| formula | space group | theory | result | lab value |
|---|---|---|---|---|
| tetragonal ZrCu4Si2 | P42/mnm | r2SCAN | worst-axis resistivity scaling figure of merit ρ_0 × λ 17.1 ×10⁻¹⁶ Ω m² | - |
| Cs3Sr2CaCl9 | P-3m1 | r²SCAN+rVV10 | main component V_zz of the EFG tensor at Sr -0.138 ×10²¹ V/m²; η of the EFG at Sr 0.00; unsigned quadrupole coupling constant (QCC) of Sr 1.01 MHz; frequency of the uppermost Sr NQR line 0.169 MHz; main component V_zz of the EFG tensor at Ca 0.089 ×10²¹ V/m²; η of the EFG at Ca 0.00 | - |
| monoclinic Ac2FeRhO6 | P21/c | r²SCAN+U | magnetic moment 0.0 μB/atom | - |
| orthorhombic RhAs2 | Pnnm | r2SCAN | spectral reflectance R(λ) at 450 nm 46 %; spectral reflectance R(λ) at 550 nm 43 %; spectral reflectance R(λ) at 633 nm 44 %; spectral reflectance R(λ) at 650 nm 44 % | - |
| tetragonal Mo2RuPd | I4/mmm | r2SCAN | incompressibility 278 GPa | - |
| orthorhombic Y3ScSi2 | Immm | r2SCAN | interband ε_2 averaged over 800–2500 nm 17 | - |
| tetragonal LaCoGe | P4/nmm | r2SCAN | average volume per atom 21 Å³ per atom | volume 20.60 Å³/atom (diffraction) |
| triclinic Mg7FeSi4O16 | P-1 | r²SCAN+U | Fe 3d orbital occupancy per atom 6.2; occupied Fe 3d band center relative to the valence band maximum -3.23 eV; Si 3p orbital occupancy per atom 0.9; occupied Si 3p band center relative to the valence band maximum -5.76 eV; O 2p orbital occupancy per atom 5.3; occupied O 2p band center relative to the valence band maximum -4.15 eV | - |